| Crystal | Space group | Case | experiment | Theory | Volume [A^3/atom] |
|---|---|---|---|---|---|
| TiRu2Sb | P4/mmm | - | - | PET-MAD-S 1.6 (machine-learned potential) | 15 |
| ordered Sr0.5Ca0.5O | P4/mmm | P = 4 GPa | - | DFT-r2SCAN | 15 |
| Al3GaGeSb2Te | Cm | - | - | DFT-PBEsol | 28 |
| Hf4CuZn | P4/mmm | - | - | DFT-HSE06 | 19 |
| Co2NiSi3P6 | C2 | P = 4 GPa | - | DFT-PBEsol | 16 |
| Sr2MnHgO2Se2 | Cm | - | - | DFT-PBEsol | 22 |
| In2GaAl3As6 | P-4m2 | - | - | DFT (LDA) | 24 |
| Hf2RuCu | Fm-3m | uniaxially strained by +1.6% along [110] | - | DFT-r2SCAN | 17 |
| ordered MgS0.5Se0.5 | R-3m | -3% biaxial strain parallel to (0001) | - | BEEF-vdW | 19 |
| Ta4Pd5Pt | Cmmm | - | - | HSE12 | 16 |
| Ta2Co | I4/mcm | - | volume = 15.49 Å³/atom (diffraction) | DFT-HSE06 | 15 |
| CuAl2-type Ta2Ni | I4/mcm | +3% biaxial strain parallel to (001) | unstrained Ta2Ni (I4/mcm): volume = 15.55 Å³/atom (diffraction) | AM05 | 16 |
| Zr4AuIn3 | P4/mmm | - | - | DFT-r2SCAN | 21 |
| Cd2Zn3S2Te3 | R3m | - | - | N12 | 27 |
| Hg4Se3Te | R-3m | - | - | PET-MAD-S 1.6 (machine-learned potential) | 25 |
| kesterite-type Cu2ZnSnSe4 | - | P = 6 GPa | Cu2ZnSnSe4 (I-42m) at ambient pressure: volume = 22.93 Å³/atom (diffraction) | DFT-r2SCAN | 21 |